magnesium cobalt boride Mg2Co5B4 (space group Pbam, No. 55) / DFT-r2SCAN / volume: 9.4 A^3/atom
ScMo2O6 (space group P21/c) / DFT-HSE06 / volume: 11.3 A^3/atom
barium copper germanide Ba2Cu3Ge5 (space group Ibam, No. 72) / DFT-r2SCAN / volume: 20.4 A^3/atom
strontium gallium phosphide SrGa2P2 (space group R-3m, No. 166) / DFT-HSE06 / volume: 22.5 A^3/atom
U3Ni3Sn4 intermetallic (space group I-43d, No. 220) / DFT-r2SCAN / volume: 21.0 A^3/atom; vs lab value: volume = 20.44 Å³/atom (diffraction)
rhombohedral tetraaluminium tricarbide / PBE0 / volume: 11.4 A^3/atom; vs lab value: volume = 11.42 Å³/atom (diffraction)
ZrIrAl5 intermetallic (space group P4/mmm, No. 123) / DFT-r2SCAN / volume: 17.0 A^3/atom
Ni8GeSi7 (space group P-1, No. 2) / DFT-r2SCAN / volume: 12.1 A^3/atom
Y9AlGe3S21 (space group R3, No. 146) / DFT-r2SCAN / volume: 21.4 A^3/atom
Sr2NdMn2O7 (space group I4/mmm) / DFT-r2SCAN / volume: 12.3 A^3/atom
yttrium copper germanide Y2Cu2Ge3 (space group Cmcm, No. 63) / DFT-r2SCAN / volume: 18.2 A^3/atom
TeSeO4 (space group Ima2, No. 46) / DFT-HSE06 / volume: 16.2 A^3/atom; vs lab value: TeSeO4 (P1): volume = 15.14 Å³/atom (diffraction)
potassium indium telluride KInTe2 (space group I4/mcm, No. 140) / r2SCAN+rVV10 / volume: 34.1 A^3/atom; vs lab value: volume = 33.78 Å³/atom (296 K, diffraction)
LiLa(CN2)2 (space group P21/m, No. 11) / DFT-r2SCAN / volume: 12.8 A^3/atom
Fe2Al4Si5O18 (space group Cccm, No. 66) / r2SCAN+U / volume: 13.7 A^3/atom; vs lab value: volume = 13.56 Å³/atom (298 K, diffraction)
Cd4TeSeS2 (space group I-42m, No. 121) / DFT-r2SCAN / volume: 28.5 A^3/atom